Calculated properties

* hexagonal Hf$_{3}$Zr$_{3}$GeBi$_{2}$ (space group P-6, No. 174), (1,1) superlattice: PET-MAD-S 1.6 (machine-learned potential) average volume per atom 22.6 Å^3/atom
* monoclinic intermetallic Sr$_{2}$CaMgPb$_{2}$ (space group P2$_{1}$/c, No. 14), (2,2) superlattice: GGA-PBEsol formation enthalpy -0.55 eV per atom
* rhombohedral copper scandium aluminum oxide (Cu$_{2}$ScAlO$_{4}$) (space group R-3m, No. 166), (1,1) superlattice: HSE optical absorption threshold at 10 per micron 3.679 eV, R(589 nm) 14.60 %, n(589 nm) 2.237, optical extinction coefficient at a wavelength of 589 nm 0.000, n(193 nm) 1.311, optical extinction coefficient at a wavelength of 193 nm 0.828
* tetragonal intermetallic CaCdGa$_{3}$ (space group I-4m2, No. 119): PET-MAD-S 1.6 (machine-learned potential) average volume per atom 20.9 Å^3/atom
* rhombohedral titanium platinum selenide (TiPt$_{2}$Se$_{6}$) (space group R-3, No. 148): HSE06+D3 theoretical band gap 1.10 eV
* tetragonal iron scandium aluminum nitride (Fe$_{6}$ScAlN) (space group P4/mmm, No. 123), (2,2) superlattice: HSE maximum site-projected spin moment 2.822 Bohr magnetons
* MgAs2 (space group I4122): MACE-MPA-0 (machine-learned potential) formation enthalpy -0.28 eV per atom
* orthorhombic intermetallic Ni$_{2}$CuSn (space group Amm2, No. 38): GGA-PBEsol density of electronic states g(E) within roughly 0.4 eV on either side of the Fermi level 0.585 states/eV per atom
* 3R-TaS$_{2}$ (space group R3m, No. 160): rVV10 density of electronic states g(E) within roughly 0.4 eV on either side of the Fermi level 0.652 states/eV per atom
* Y2TaNbO8 (space group I-4), 1 + 1 superlattice: mBJ m$_{h}$* (harmonic average over directions) 2.376 m_e, optical transition energy (median) 9.404 eV
* orthorhombic Zr$_{2}$WSiGe (space group Pmc2$_{1}$, No. 26), (2,2) superlattice: DFT-LDA (remark: doubtful: it includes the strain energy of another functional's geometry) formation enthalpy -0.73 eV per atom
* 4H-SnSe$_{2}$: PET-MAD-S 1.6+D3(BJ) (machine-learned potential) average volume per atom 26.1 Å^3/atom [measured: SnSe2 (P-3m1): volume = 25.64 Å³/atom (diffraction)]
* hexagonal lanthanum gold zinc silicide (La$_{2}$AuZnSi$_{2}$) (space group P-6m2, No. 187): r²SCAN+D3(BJ) theoretical band gap 0.00 eV
* rhombohedral tantalum tungsten sulfide (TaWS$_{4}$) (space group R3m, No. 160), (2,2) superlattice: rVV10 density of electronic states g(E) within roughly 0.4 eV on either side of the Fermi level 0.344 states/eV per atom
* Ti2Fe3Pt3 (space group Pmmm): MACE-MPA-0 (machine-learned potential) Hill-averaged shear modulus G$_{H}$ 91.60 GPa, E$_{Hill}$ 238.6 GPa, Γ-point frequency of the computational cell's topmost phonon branch 254.3 cm^-1, Poisson's ratio from the Hill-averaged bulk and shear moduli 0.303, v$_{L}$ (polycrystal) 5.063 km/s, v$_{t}$ (polycrystal) 2.694 km/s
* MnSnNi6 (space group P4/mmm), 2 + 2 superlattice: GGA-PBEsol formation enthalpy -0.15 eV per atom